{"compound": "EuGe2-type BaSi₂", "system": "Ta at the Ba position, 1 in every 9 substituted", "method": "r²SCAN", "DOS near E_F (about ±0.4 eV) [states/eV per atom]": 0.399}
{"compound": "V₃Ag₂", "space_group": "I4/mmm", "system": "Ti at the vanadium position (8-fold site), 1 in every 15 substituted", "method": "r²SCAN+rVV10", "DOS near E_F (about ±0.4 eV) [states/eV per atom]": 0.795}
{"compound": "Cu₂MnGeS₄", "space_group": "Fmm2", "method": "WC", "DOS near E_F (about ±0.4 eV) [states/eV per atom]": 0.124, "DOS spin polarization near E_F [%]": 20.49, "largest single-site spin moment (m_max) [Bohr magnetons]": 4.331, "expt.": "Cu2MnGeS4 (Pmn21): ordered moment 4.3 μB (for Mn, neutron diffraction)"}
{"compound": "IrGe₄", "space_group": "P3₁21", "method": "rev-vdW-DF2", "DOS near E_F (about ±0.4 eV) [states/eV per atom]": 0.240}
{"compound": "L12 VPt₃", "system": "Zr at the Pt position, 1 in every 24 substituted", "method": "SOGGA", "DOS near E_F (about ±0.4 eV) [states/eV per atom]": 1.040, "DOS spin polarization near E_F [%]": 58.50, "total magnetization of the cell [Bohr magnetons]": 12.66, "largest single-site spin moment (m_max) [Bohr magnetons]": 1.519}
{"compound": "Ba₂FeTaO₆", "space_group": "P4/mmm", "method": "PBEsol", "remark": "not the ground state", "DOS near E_F (about ±0.4 eV) [states/eV per atom]": 0.214, "DOS spin polarization near E_F [%]": -43.20, "largest single-site spin moment (m_max) [Bohr magnetons]": 3.251}
{"compound": "Zr₃SSe₄Te", "space_group": "P3m1", "system": "I at the S position, 1 in every 4 substituted", "method": "rVV10", "DOS near E_F (about ±0.4 eV) [states/eV per atom]": 0.278}
{"compound": "Pd₂AuGa₂", "space_group": "P4/mbm", "system": "Zn at the Au position, 1 in every 6 substituted", "method": "r²SCAN", "remark": "doubtful", "DOS near E_F (about ±0.4 eV) [states/eV per atom]": 0.252}
{"compound": "La₄AsTe₇", "space_group": "P4̄m2", "method": "r²SCAN", "remark": "doubtful", "DOS near E_F (about ±0.4 eV) [states/eV per atom]": 0.196}
{"compound": "TiAl₃", "space_group": "I4/mmm", "system": "Re at the Ti position (site 1 of 2), 12.5% Re doping", "method": "MS-B86bl", "DOS near E_F (about ±0.4 eV) [states/eV per atom]": 0.428}
{"compound": "Ta4SiSe8", "space_group": "F-43m", "method": "MVS", "DOS near E_F (about ±0.4 eV) [states/eV per atom]": 0.567}
{"compound": "Ag₅Al₇", "space_group": "Pm", "system": "neutral Al vacancy defect (site 1 of 5), cell size N_atoms = 24", "method": "MS-B86bl", "DOS near E_F (about ±0.4 eV) [states/eV per atom]": 0.310}